Simulation summary

[DFT-r2SCAN] monoclinic Ag2CdSnSe2S2 [C2]: cell volume per atom = 26.2 Å³/atom
[DFT-r2SCAN] trigonal MgZrF6 (magnesium zirconium fluoride) [P312]: cell volume per atom = 16.2 Å³/atom
[r²SCAN+rVV10] monoclinic K2WO4 (potassium tungsten oxide) [C2/m]: cell volume per atom = 17.8 Å³/atom [measured: volume = 18.36 Å³/atom (diffraction)]
[r²SCAN+rVV10] cubic BaSrMgWO6 [F-43m]: cell volume per atom = 12.8 Å³/atom
[DFT-HSE06] tetragonal ordered Hf0.75Zr0.25O2 [I-42m]: cell volume per atom = 11.1 Å³/atom
[DFT-r2SCAN] tetragonal Ho5BeS4 (holmium beryllium sulfide) [I4/m]: cell volume per atom = 20.9 Å³/atom
[DFT-r2SCAN] orthorhombic intermetallic Nb2Rh5 [Cmmm]: cell volume per atom = 14.7 Å³/atom
[r²SCAN+rVV10] orthorhombic Sr3As4 (strontium arsenide) [Fdd2]: cell volume per atom = 28.3 Å³/atom [measured: volume = 28.30 Å³/atom (diffraction)]
[DFT-r2SCAN] cubic La2O3 [Ia-3]: cell volume per atom = 18.4 Å³/atom [measured: volume = 18.62 Å³/atom (diffraction)]
[r²SCAN+rVV10] rhombohedral Ag2ReCl6 (silver rhenium chloride) [R-3]: cell volume per atom = 22.5 Å³/atom [measured: volume = 23.19 Å³/atom (293 K, diffraction)]
[DFT-r2SCAN] orthorhombic LiSr3Ti5Ta3O21 [Cmc21]: cell volume per atom = 12.2 Å³/atom
[rev-vdW-DF2] ullmannite-type PdSbTe: cell volume per atom = 24.0 Å³/atom [measured: volume = 23.27 Å³/atom (diffraction)]
[r²SCAN+rVV10] monoclinic Cd2Sn2Sb3P [C2]: cell volume per atom = 31.9 Å³/atom
[DFT-r2SCAN] monoclinic Ce2CoSi2 (cerium cobalt silicide) [C2/m]: cell volume per atom = 20.1 Å³/atom
[r²SCAN+rVV10] monoclinic LaNb3O9 (lanthanum niobium oxide) [C2/m]: cell volume per atom = 14.1 Å³/atom
[DFT-r2SCAN] triclinic Li2Ca2Si5O13 [P-1]: cell volume per atom = 12.2 Å³/atom
[r²SCAN+rVV10] orthorhombic HfTe5 (hafnium telluride) [Cmcm]: cell volume per atom = 33.6 Å³/atom [measured: volume = 32.95 Å³/atom (diffraction)]
[DFT-r2SCAN] perovskite KZnF3 [Pm-3m]: cell volume per atom = 13.2 Å³/atom [measured: volume = 13.29 Å³/atom (diffraction)]
[DFT-r2SCAN] orthorhombic LaWO4Cl [Pnma]: cell volume per atom = 16.0 Å³/atom
[r²SCAN+U] orthorhombic CuNb2O6: cell volume per atom = 11.3 Å³/atom [measured: volume = 11.26 Å³/atom (diffraction)]
[r²SCAN+rVV10] tetragonal TbS2 (terbium sulfide) [P4/nmm]: cell volume per atom = 19.6 Å³/atom
[DFT-r2SCAN] tetragonal TlInSe2: cell volume per atom = 28.9 Å³/atom [measured: volume = 27.90 Å³/atom (diffraction)]
[r²SCAN+U] orthorhombic Sr2BiVO6 (strontium bismuth vanadium oxide) [Cmc21]: cell volume per atom = 16.5 Å³/atom
[r²SCAN+U] monoclinic CaLaFeSnO6 [P21]: cell volume per atom = 12.4 Å³/atom